DFT results

When WHfO4 (Pmmm, orthorhombic) is calculated with WC, the atomic volume is 12 Å^3/atom.
When AlGa4InN6 (P3, trigonal) is calculated with PBEsol, the atomic volume is 12 Å^3/atom.
We ran r²SCAN on ordered Al0.5Ga0.5P (P-4m2, tetragonal) and found that its atomic volume is 20 Å^3/atom.
We ran PET-MAD-S 1.6 (machine-learned potential) on moncheite (platinum ditelluride) (remark: doubtful: it relaxed to a cell whose proportions differ from the given one's by over 8%) and found that its atomic volume is 27 Å^3/atom. Experimentally, it has a volume of 24.43 Å³/atom (diffraction).
When Pd2SeTe (P-6m2) is calculated with SevenNet-l3i5 (machine-learned potential), the atomic volume is 21 Å^3/atom.
We ran PBE+D3(BJ) on cubic cesium lead bromide (Pm-3m, cubic) and found that its atomic volume is 42 Å^3/atom. In experiments on CsPbBr3 (Pm-3m), the volume is 40.45 Å³/atom (diffraction).
When CsCl-type cesium iodide (Pm-3m, cubic) is calculated with PBEsol, the atomic volume is 46 Å^3/atom. When CsI (Pm-3m) is measured, the volume is 47.62 Å³/atom (diffraction).
We ran SevenNet-l3i5 (machine-learned potential) on B2 MnNi (Pm-3m, cubic) and found that its atomic volume is 12 Å^3/atom. In experiments on it, the volume is 13.23 Å³/atom (diffraction).